We ran DFT (LDA) on Cr3Si-type trimolybdenum silicide and found that its volume is 14.2 Å³/atom. Experimentally, it has a volume of 14.61 Å³/atom (diffraction).
When SnSi6C (Pm) (-1.5% biaxial strain in the (100) plane) is calculated with r²SCAN+rVV10, the volume is 18.0 Å³/atom.
We ran hybrid DFT (HSE06) on intermetallic BaSrAu (#10) and found that its density of states within about 0.4 eV of the Fermi level is 0.748 states/eV per atom and its highest zone-centre vibration of the computed cell is 101.7 cm⁻¹.
When SnZrI6 (R-3) is calculated with hybrid DFT (HSE06), the density is 4.845 g/cm³, the mean distance to the nearest neighbour is 2.901 Å, the lattice constant a is 7.519 Å, the lattice constant c is 20.40 Å and the mean distance from the I site to its 2 nearest neighbours is 3.025 Å.
We ran MACE-MPA-0 (machine-learned potential) on BaNi2Si (R-3m) and found that its elastic constant C44 is 13.16 GPa, its Poisson's ratio (Hill average) is 0.315, its longitudinal speed of sound in a polycrystal is 4.350 km/s, its transverse speed of sound in a polycrystal is 2.262 km/s and its elastic Debye temperature is 276.4 K.
We ran r²SCAN-L on Zr2MoCN (C2) and found that its calculated band gap is 0.00 eV.
When SrPd2As2 (strontium palladium arsenide) (#69) is calculated with DFT (LDA), the density of states within about 0.4 eV of the Fermi level is 0.410 states/eV per atom.
We ran optPBE-vdW on intermetallic Co4NbV3 (#139) and found that its volume is 12.4 Å³/atom.
When Ga7P3As2Sb2 (#160) (+3.6% shear strain between [11-20] and [0001]) is calculated with DFT (r2SCAN) (remark: without LO-TO splitting), the top optical phonon is 365 cm-1.
When intermetallic PdCu3 (#25) is calculated with hybrid DFT (HSE06), the calculated band gap is 0.00 eV. In the lab, PdCu3 (Fm-3m) shows a band gap of 0 eV (a metal, no gap).
When Hf3S4Se2 (#156) is calculated with GW (G0W0 from HSE06), the calculated band gap is 1.79 eV.
We ran hybrid DFT (HSE06) on intermetallic Nb2Zn (#129) and found that its lowest optical phonon at the zone centre (negative if imaginary) is 72.05 cm⁻¹.
We ran PET-OMAD-S+D3(BJ) (machine-learned potential) on indium tantalate (#65) (+3% biaxial strain in the (001) plane) and found that its energy relative to the unstrained cell is 20.84 meV/atom and its mean in-plane stress, positive in tension is 8.841 GPa.
When trigonal selenium is calculated with PET-OMat-S+D3(BJ) (machine-learned potential), the volume is 25.3 Å³/atom. Experimentally, Se (P3121) has a volume of 26.10 Å³/atom (diffraction).
When TiRhAs (titanium rhodium arsenide) (#216) is calculated with PET-OMat-S (machine-learned potential), the volume is 17.1 Å³/atom. Experiment gives TiRhAs (Pnma) a volume of 14.88 Å³/atom (diffraction).
When intermetallic IrCu2Al (#216) is calculated with HSE12s (remark: without LO-TO splitting), the top optical phonon is 304 cm-1.